{"formula": "Al₂As₂GaP", "sg": "P3m1, no. 156", "case": "-3.6% isotropic strain within the (0001) plane", "xc": "PBEsol", "length of lattice vector a [angstrom]": 3.818, "lattice parameter c [angstrom]": 9.899, "volumetric mass density [g/cm3]": 4.045, "avg. NN distance r_NN [angstrom]": 2.370, "min. P–1NN distance [angstrom]": 2.348, "maximum first-shell bond length around phosphorus [angstrom]": 2.352}
{"formula": "Pt₃Si₄Ti", "sg": "Pm, no. 6", "case": "-2.25% isotropic strain within the (001) plane", "xc": "r2SCAN", "length of lattice vector a [angstrom]": 5.419, "lattice parameter b [angstrom]": 3.486, "lattice parameter c [angstrom]": 6.343, "volumetric mass density [g/cm3]": 10.33, "avg. NN distance r_NN [angstrom]": 2.439, "min. Si–1NN distance [angstrom]": 2.393}
{"formula": "Br₅ClRb₆", "sg": "C2/m, no. 12", "case": "+0.5% isotropic strain within the (100) plane", "xc": "r2SCAN", "length of lattice vector a [angstrom]": 11.57, "lattice parameter b [angstrom]": 8.238, "lattice parameter c [angstrom]": 9.200, "volumetric mass density [g/cm3]": 3.785, "avg. NN distance r_NN [angstrom]": 3.530, "min. Rb–1NN distance [angstrom]": 3.514}
{"formula": "CdN₂RbY", "sg": "P222, no. 16", "case": "-1.2% isotropic strain within the (100) plane", "xc": "PBEsol", "length of lattice vector a [angstrom]": 5.905, "lattice parameter b [angstrom]": 6.046, "lattice parameter c [angstrom]": 6.600, "volumetric mass density [g/cm3]": 4.437, "avg. NN distance r_NN [angstrom]": 2.460, "min. Cd–1NN distance [angstrom]": 2.364}
{"formula": "Li₂O₂Pd", "sg": "Immm, no. 71", "case": "under uniaxial strain of -2.25% in the [010] direction", "experiment": "Li2O2Pd (Immm): a = 2.975, b = 3.74, c = 9.354 Å (diffraction, on the paper's own axes); unstrained Li2O2Pd (Li2CuO2 type, Immm): density = 4.85 g/cm³ (single crystal, X-ray density, single-crystal X-ray diffraction)", "xc": "PBEsol", "length of lattice vector a [angstrom]": 2.992, "lattice parameter b [angstrom]": 3.691, "lattice parameter c [angstrom]": 9.145, "volumetric mass density [g/cm3]": 5.007, "avg. NN distance r_NN [angstrom]": 1.923, "min. Li–1NN distance [angstrom]": 1.897}
{"formula": "In3Al", "sg": "P-6m2", "xc": "PBE", "length of lattice vector a [angstrom]": 3.279, "lattice parameter c [angstrom]": 10.62, "volumetric mass density [g/cm3]": 6.237, "avg. NN distance r_NN [angstrom]": 3.139}
{"formula": "O₂Ti", "sg": "Pnma, no. 62", "experiment": "O2Ti (phase not stated): density = 4 g/cm³", "xc": "PBEsol", "length of lattice vector a [angstrom]": 5.914, "lattice parameter b [angstrom]": 3.720, "lattice parameter c [angstrom]": 9.028, "volumetric mass density [g/cm3]": 2.671, "avg. NN distance r_NN [angstrom]": 1.825, "closest interatomic contact involving titanium [angstrom]": 1.771}
{"formula": "GeSi₃", "sg": "Pmn2₁, no. 31", "xc": "PBEsol", "length of lattice vector a [angstrom]": 3.882, "lattice parameter b [angstrom]": 7.766, "lattice parameter c [angstrom]": 5.477, "volumetric mass density [g/cm3]": 3.155, "avg. NN distance r_NN [angstrom]": 2.361, "min. Ge–1NN distance [angstrom]": 2.390}
{"formula": "GaAlO3", "sg": "R3c", "case": "-0.5% uniaxial strain along [1-100]", "xc": "PBEsol", "length of lattice vector a [angstrom]": 4.871, "lattice parameter c [angstrom]": 13.21, "volumetric mass density [g/cm3]": 5.292, "avg. NN distance r_NN [angstrom]": 1.882, "min. O–1NN distance [angstrom]": 1.873, "maximum first-shell bond length around oxygen [angstrom]": 2.093}
{"formula": "AlN₂Sc", "sg": "Pmmn, no. 59", "xc": "PBEsol", "length of lattice vector a [angstrom]": 3.004, "lattice parameter b [angstrom]": 4.361, "lattice parameter c [angstrom]": 5.994, "volumetric mass density [g/cm3]": 4.227, "avg. NN distance r_NN [angstrom]": 2.074}
{"formula": "L10 FeNi", "case": "-1.5% isotropic strain within the (001) plane", "experiment": "unstrained FeNi (tetrataenite, P4/mmm): a = 2.533, c = 3.582 Å (X-ray diffraction), density = 8.275 g/cm³ (calculated from cell)", "xc": "PBEsol", "length of lattice vector a [angstrom]": 2.429, "lattice parameter c [angstrom]": 3.584, "volumetric mass density [g/cm3]": 8.990, "avg. NN distance r_NN [angstrom]": 2.429, "min. Ni–1NN distance [angstrom]": 2.429, "maximum first-shell bond length around nickel [angstrom]": 2.483}
{"formula": "AsGa", "sg": "P6₃/mmc, no. 194", "case": "under an applied pressure of 4 GPa", "experiment": "AsGa (F-43m) at ambient pressure: density = 5.32 g/cm³ (semi-insulating)", "xc": "PBEsol", "length of lattice vector a [angstrom]": 3.653, "lattice parameter c [angstrom]": 6.239, "volumetric mass density [g/cm3]": 6.661, "avg. NN distance r_NN [angstrom]": 2.623}
{"formula": "As₃Bi₇", "sg": "Cm, no. 8", "xc": "PBE", "length of lattice vector a [angstrom]": 8.414, "lattice parameter b [angstrom]": 4.334, "lattice parameter c [angstrom]": 17.94, "volumetric mass density [g/cm3]": 8.607, "avg. NN distance r_NN [angstrom]": 2.873, "β (conventional cell) [degrees]": 95.41}
{"formula": "CsCl-type CuZr", "case": "-1.5% isotropic strain within the (111) plane", "experiment": "unstrained CuZr (amorphous): density = 7.404 g/cm³; unstrained CuZr (CsCl type, Pm-3m): a = 3.262 Å", "xc": "PBE", "length of lattice vector a [angstrom]": 3.255, "volumetric mass density [g/cm3]": 7.455, "avg. NN distance r_NN [angstrom]": 2.800, "min. Zr–1NN distance [angstrom]": 2.800, "maximum first-shell bond length around zirconium [angstrom]": 2.877, "(111) out-of-plane strain [%]": 1.570}
{"formula": "CdCoF4", "sg": "I41/a", "xc": "PBE+U", "length of lattice vector a [angstrom]": 5.314, "lattice parameter c [angstrom]": 11.00}
{"formula": "GePt₆Si₂", "sg": "P6̄, no. 174", "xc": "r2SCAN", "length of lattice vector a [angstrom]": 6.535, "lattice parameter c [angstrom]": 3.617, "volumetric mass density [g/cm3]": 16.13, "avg. NN distance r_NN [angstrom]": 2.457, "min. Ge–1NN distance [angstrom]": 2.417, "maximum first-shell bond length around germanium [angstrom]": 2.417}